Simulation summary

Compound  Symmetry  System  Theory  Calculated Eg^dir [eV]  experiment
Sr3CdPtO6  R-3c  on the lattice of Sr3MgPtO6  PBEsol  2.345  -
Ga5AlN6  Cm  -  HSE06@PBE  3.560  -
WSSe  -  sheet, +1.6% biaxial strain in its plane  r2SCAN  1.598  -
hawleyite (CdS)  -  (001) biaxial strain, ε∥ = -1.5%, ε⊥ = 0  PBEsol  0.945  unstrained CdS (sphalerite, F-43m): band gap = 2.42 eV (298 K)
O6SnSr2Ti  Pmm2  -  PBEsol  2.778  -
Ga2Se4Sr  Cccm  (010) biaxial strain, ε = +2.4%  HSE06@PBE  2.938  -
GeSi2  P3m1  -3% uniaxial deformation along [0001], cell otherwise fixed  GW (G0W0@PBE)  1.356  -
ordered Hf0.25Ti0.75O2  C2/m  (100) biaxial strain, ε = +1%  PBE  1.993  -
Na2NbO6V  Fm-3m  -  LDA  0.522  -
α-cristobalite SiO2  P41212  +2.4% biaxial strain in the (001) plane, other dimensions held  HSE06@PBE  7.204  unstrained SiO2 (P42/mnm): optical gap = 8.75 eV (single crystal, 290 K, optical absorption threshold)
Al2As6Ga3In  Cm  -  PBE0@PBE  1.486  -
rock-salt CsBr  Fm-3m  -  PBE  4.274  CsBr (CsCl type, Pm-3m): band gap = 7.3 eV (mostly low-temperature values)
Ge4S2SeTe  Pm  -  r2SCAN  0.901  -
wurtzite MgS  P63mc  (0001) biaxial strain, ε∥ = +1.6%, ε⊥ = 0  GW (G0W0@PBE)  4.872  -
wurtzite OZn  P63mc  uniaxial [0001] strain of +1%  PBE0@PBE  3.139  unstrained OZn (wurtzite, P63mc): band gap = 3.37 eV (bulk)
ordered Hf0.5Zr0.5S2  -  nanosheet  optB86b-vdW  1.211  -